{"compound": "fluorite-type MgF2", "space_group": "Fm-3m", "method": "r2SCAN+U", "average volume per atom [Å³ per atom]": 9.9, "expt.": "MgF2 (P42/mnm): volume = 10.73 Å³/atom (diffraction)"}
{"compound": "Ga2Li", "space_group": "Imma", "method": "PBEsol", "average volume per atom [Å³ per atom]": 16.8}
{"compound": "TlCdRaH", "space_group": "P4/nmm", "method": "rev-vdW-DF2", "average volume per atom [Å³ per atom]": 27.2}
{"compound": "CdAgPt4P", "space_group": "P4/mmm", "method": "PBEsol", "average volume per atom [Å³ per atom]": 15.7}
{"compound": "ScSiTe3", "space_group": "P-31m", "method": "r2SCAN+rVV10", "average volume per atom [Å³ per atom]": 30.6}
{"compound": "KZrS2", "space_group": "R-3m", "method": "PBE", "average volume per atom [Å³ per atom]": 22.7}
{"compound": "SnBaP", "space_group": "P4/nmm", "method": "r2SCAN", "average volume per atom [Å³ per atom]": 32.7}
{"compound": "lutetium monotelluride", "space_group": "P-6m2", "method": "r2SCAN", "average volume per atom [Å³ per atom]": 27.8, "expt.": "LuTe (Fm-3m): volume = 26.48 Å³/atom (diffraction)"}
{"compound": "TlCdLa2", "space_group": "Fm-3m", "method": "r2SCAN", "average volume per atom [Å³ per atom]": 31.0}
{"compound": "LiTi3N4", "space_group": "C2/m", "method": "r2SCAN", "average volume per atom [Å³ per atom]": 9.3}
{"compound": "Mo4NbHf", "space_group": "Cmmm", "system": "no spin", "method": "r2SCAN", "average volume per atom [Å³ per atom]": 16.8}
{"compound": "BiPb2BrCl6", "space_group": "Immm", "method": "r2SCAN+rVV10", "average volume per atom [Å³ per atom]": 26.1}
{"compound": "Ho4Ra3O9", "space_group": "R32", "method": "r2SCAN", "average volume per atom [Å³ per atom]": 17.2}
{"compound": "lead telluride", "space_group": "P-6m2", "method": "r2SCAN+rVV10", "average volume per atom [Å³ per atom]": 34.5, "expt.": "PbTe (Fm-3m): volume = 29.18 Å³/atom (diffraction)"}
{"compound": "HgAg3AsO4", "space_group": "P1", "method": "r2SCAN", "average volume per atom [Å³ per atom]": 15.4}
{"compound": "TiAlO3I", "space_group": "R-3", "method": "r2SCAN", "average volume per atom [Å³ per atom]": 20.4}
{"compound": "LaAlN2", "space_group": "P4/nmm", "method": "r2SCAN", "average volume per atom [Å³ per atom]": 13.2}
{"compound": "Ga3Mo2B2", "space_group": "Cmmm", "method": "r2SCAN", "average volume per atom [Å³ per atom]": 12.1}
{"compound": "SbAs4", "space_group": "R-3m", "method": "rev-vdW-DF2", "average volume per atom [Å³ per atom]": 22.0}
{"compound": "Y2AgKS4", "space_group": "R-3m", "method": "r2SCAN", "average volume per atom [Å³ per atom]": 23.6}
{"compound": "RhCuH2", "space_group": "P-6m2", "method": "r2SCAN", "average volume per atom [Å³ per atom]": 7.7}
{"compound": "InGaS2", "space_group": "P63mc", "method": "r2SCAN", "average volume per atom [Å³ per atom]": 24.9}
{"compound": "MgTeO4", "space_group": "Cmmm", "method": "r2SCAN", "average volume per atom [Å³ per atom]": 11.1}
{"compound": "magnesium nitride chloride", "space_group": "R-3m", "method": "r2SCAN+rVV10", "average volume per atom [Å³ per atom]": 13.8}
{"compound": "Ni4H5", "space_group": "R-3m", "method": "r2SCAN", "average volume per atom [Å³ per atom]": 6.0}
{"compound": "Ru3ReNb4", "space_group": "Im-3m", "method": "r2SCAN", "average volume per atom [Å³ per atom]": 15.9}
{"compound": "K2MgSnI6", "space_group": "P312", "method": "r2SCAN+rVV10", "average volume per atom [Å³ per atom]": 43.6}
{"compound": "AgBaO2", "space_group": "Cmcm", "method": "r2SCAN+rVV10", "average volume per atom [Å³ per atom]": 17.8}
{"compound": "Li2BiSBr3", "space_group": "P3m1", "method": "r2SCAN+D4", "average volume per atom [Å³ per atom]": 27.0}
{"compound": "barium tetraborate", "space_group": "P2/c", "method": "r2SCAN", "average volume per atom [Å³ per atom]": 12.6}
{"compound": "LiNH3I", "space_group": "Cmc21", "method": "rev-vdW-DF2", "average volume per atom [Å³ per atom]": 16.1}
{"compound": "PdLi3H4", "space_group": "P-6m2", "method": "r2SCAN", "average volume per atom [Å³ per atom]": 8.5}